Mo<sub>2</sub>TaTe<sub>6</sub> [No. 187] / r²SCAN+rVV10 / electronic DOS in a window of about ±0.2 eV centered on the Fermi energy 0.307 states/eV per atom
TaTi<sub>5</sub> [No. 189] / mTASK / electronic DOS in a window of about ±0.2 eV centered on the Fermi energy 1.173 states/eV per atom
AlGa<sub>3</sub>Ta<sub>4</sub> [No. 25], +1.5% uniaxial strain parallel to [001] / hybrid DFT (HSE06) / electronic DOS in a window of about ±0.2 eV centered on the Fermi energy 0.199 states/eV per atom / energy difference ΔE with respect to the unstrained lattice 2.661 meV per atom / uniaxial stress (+ tensile, − compressive) 3.467 GPa
GaKOSe [No. 25] / r²SCAN+D4 / electronic DOS in a window of about ±0.2 eV centered on the Fermi energy 0.144 states/eV per atom
Ti<sub>2</sub>NbZr<sub>3</sub>Ge<sub>4</sub> [No. 38], biaxially strained by +1.6% in the (100) plane / DFT (r2SCAN) / electronic DOS in a window of about ±0.2 eV centered on the Fermi energy 0.728 states/eV per atom / energy difference ΔE with respect to the unstrained lattice 6.716 meV per atom / average in-plane stress (tensile positive) 3.736 GPa
AlCuNiIr [No. 47] / hybrid DFT (HSE06) / electronic DOS in a window of about ±0.2 eV centered on the Fermi energy 0.411 states/eV per atom / mean Fermi speed 6.097 10⁵ m/s
Mn<sub>2</sub>YbGe<sub>2</sub> [No. 139], biaxially strained by +1.6% in the (001) plane / r²SCAN+rVV10 (remark: not the ground state; 4f moments left out) / electronic DOS in a window of about ±0.2 eV centered on the Fermi energy 0.385 states/eV per atom / spin polarization near E<sub>F</sub> 0.72 % / maximum local spin moment 3.864 Bohr magnetons; vs measured: unstrained Mn2YbGe2 (I4/mmm): ordered moment = 3.03 μB (powder, for Mn, 10 K, neutron diffraction)
GaZn<sub>3</sub>Au<sub>4</sub>Ca<sub>2</sub> [No. 115], -4.5% uniaxial strain parallel to [110] / DFT (LDA) / electronic DOS in a window of about ±0.2 eV centered on the Fermi energy 0.408 states/eV per atom
CuSr [No. 166], biaxially strained by -0.75% in the (0001) plane / DFT (r2SCAN) / electronic DOS in a window of about ±0.2 eV centered on the Fermi energy 0.532 states/eV per atom / mean Fermi speed 5.180 10⁵ m/s / energy difference ΔE with respect to the unstrained lattice 0.919 meV per atom / average in-plane stress (tensile positive) -0.564 GPa
Au<sub>6</sub>PtMg [No. 139] / MS0 / electronic DOS in a window of about ±0.2 eV centered on the Fermi energy 0.313 states/eV per atom
Pd<sub>5</sub>Co [No. 187] / DFT-PBEsol / electronic DOS in a window of about ±0.2 eV centered on the Fermi energy 1.405 states/eV per atom / spin polarization near E<sub>F</sub> -42.31 % / maximum local spin moment 2.044 Bohr magnetons
Hf<sub>4</sub>BC<sub>3</sub> [No. 221], +1.6% uniaxial strain parallel to [111] / DFT-PBEsol / electronic DOS in a window of about ±0.2 eV centered on the Fermi energy 0.265 states/eV per atom / energy difference ΔE with respect to the unstrained lattice 3.511 meV per atom / uniaxial stress (+ tensile, − compressive) 5.721 GPa
Ni<sub>2</sub>Mn<sub>3</sub>Cr [No. 38], biaxially strained by +2.4% in the (001) plane / DFT (LDA) / electronic DOS in a window of about ±0.2 eV centered on the Fermi energy 1.410 states/eV per atom
Al<sub>2</sub>CoMn [No. 123] / hybrid DFT (HSE06) / electronic DOS in a window of about ±0.2 eV centered on the Fermi energy 0.278 states/eV per atom / spin polarization near E<sub>F</sub> -27.42 % / maximum local spin moment 3.744 Bohr magnetons
Cu<sub>4</sub>NbHf<sub>3</sub> [No. 123] / DFT-PBEsol / electronic DOS in a window of about ±0.2 eV centered on the Fermi energy 1.129 states/eV per atom / spin polarization near E<sub>F</sub> 1.08 %
SrIrNi [Imma], -1.6% uniaxial strain along [100] / DFT-PBEsol / electronic DOS in a window of about ±0.2 eV centered on the Fermi energy 0.671 states/eV per atom / energy difference ΔE with respect to the unstrained lattice 2.150 meV per atom / uniaxial stress (+ tensile, − compressive) -2.823 GPa
CeNiAl [P-62m], on the lattice of CeNiCd / DFT (r2SCAN) (remark: doubtful: the average over energy may be far from the value at the Fermi level itself, and can even change the other way) / electronic DOS in a window of about ±0.2 eV centered on the Fermi energy 1.857 states/eV per atom
HgCu<sub>2</sub>GeSeTe<sub>3</sub> [No. 8], +2.4% biaxial (001) strain at constant perpendicular cell length / DFT-PBEsol / electronic DOS in a window of about ±0.2 eV centered on the Fermi energy 0.096 states/eV per atom / energy difference ΔE with respect to the unstrained lattice 10.64 meV per atom / average in-plane stress (tensile positive) 2.608 GPa
InPt<sub>2</sub>Y<sub>2</sub> [No. 127], biaxially strained by -1.5% in the (001) plane / hybrid DFT (HSE06) (remark: doubtful) / electronic DOS in a window of about ±0.2 eV centered on the Fermi energy 0.432 states/eV per atom / energy difference ΔE with respect to the unstrained lattice 5.039 meV per atom
Sc5SeO4 [R-3m] / hybrid DFT (HSE06) / electronic DOS in a window of about ±0.2 eV centered on the Fermi energy 0.392 states/eV per atom
FeCo2Pb [Fm-3m] / HISS / electronic DOS in a window of about ±0.2 eV centered on the Fermi energy 0.402 states/eV per atom / spin polarization near E<sub>F</sub> -58.67 % / maximum local spin moment 3.418 Bohr magnetons
NiPt<sub>2</sub>Pd<sub>3</sub>Fe<sub>2</sub> [No. 25] / DFT (LDA) (remark: doubtful) / electronic DOS in a window of about ±0.2 eV centered on the Fermi energy 0.996 states/eV per atom
V<sub>2</sub>WO<sub>6</sub> [No. 5], NM calculation / DFT (r2SCAN) / electronic DOS in a window of about ±0.2 eV centered on the Fermi energy 0.589 states/eV per atom
MgBa<sub>5</sub> [No. 123] / DFT (LDA) / electronic DOS in a window of about ±0.2 eV centered on the Fermi energy 1.679 states/eV per atom